Calculated properties

Mn2SSe (No. 12), uniaxially strained by -0.8% along [001] / LDA / net magnetic moment: 0.00 μB per atom
Ti5NbHf2Si8 (No. 25) / r2SCAN+SOC / density of states within about 0.4 eV of the Fermi level: 0.521 states/eV per atom
YTaO4 (Cmmm) / HSE06 / theoretical smallest direct gap: 4.276 eV [experiment: YTaO4 (C2/c): optical gap 5.0 eV (single crystal, absorption edge from Tauc plots of polarized transmittance)]
AlB2N3 (No. 8), +2.4% (001) biaxial strain / MS2 / mean electron effective mass: 2.10 electron masses
CuSr2O2I2, atomically thin sheet / GGA-PBEsol (remark: doubtful) / density of states within about 0.2 eV of the Fermi level: 0.186 states/eV per atom
Ti2WNbO8 (No. 44), uniaxially strained by -1% along [010] / GGA-PBE / lattice constant a: 6.718 Å / lattice constant b: 6.718 Å / lattice constant c: 5.963 Å / density: 6.176 g/cm³ / mean distance to the nearest neighbour: 1.990 Å / shortest distance from Ti to its first shell of neighbours: 1.988 Å
CrTi2S2Se4 (No. 156) / LDA (remark: doubtful: it includes the strain energy of another functional's geometry) / formation energy: -0.98 eV per atom
Pb4MgSSe4 (No. 107), +0.8% (110) biaxial strain / GGA-PBE / mean electron effective mass: 0.26 electron masses
CdCl2 (No. 166), uniaxially strained by -0.75% along [1-100] / PBE+D3(BJ) / lattice constant c: 17.51 Å / density: 4.067 g/cm³ / mean distance to the nearest neighbour: 2.646 Å / shortest distance from Cd to its first shell of neighbours: 2.646 Å / longest distance from Cd to its first shell of neighbours: 2.657 Å / mean transverse strain: 0.257 % [experiment: unstrained CdCl2 (R-3m): density 4.05 g/cm³ (given as relative density); unstrained CdCl2 (hexagonal, R-3m): a = 3.854, c = 17.46 Å]
In2TeS (No. 166) / r²SCAN / density of states within about 0.2 eV of the Fermi level: 0.491 states/eV per atom / mean Fermi velocity: 7.054 10⁵ m/s
ZrNCl, atomically thin sheet, +1.5% in-plane uniaxial strain perpendicular to the shortest lattice vector, other dimensions fixed / r²SCAN / energy relative to the unstrained cell: 1.832 meV/atom / uniaxial stress, positive in tension: 2.268 N/m
HfZrSr2O6 (No. 87) / rSCAN / theoretical band gap: 4.24 eV
HgCoPb2O4 (No. 123) / WC (remark: doubtful: it includes the strain energy of another functional's geometry) / formation energy: -0.86 eV per atom
Ni4Sn2As2O13 (Imm2) / PBE+U / lattice constant a: 6.881 Å / lattice constant b: 7.004 Å / lattice constant c: 9.827 Å
Co4Zr4Sb3As (No. 215) / GGA-PBE / formation energy: -0.77 eV per atom
NaInSe (No. 123) / GGA-PBEsol / density of states within about 0.2 eV of the Fermi level: 0.338 states/eV per atom / mean Fermi velocity: 6.430 10⁵ m/s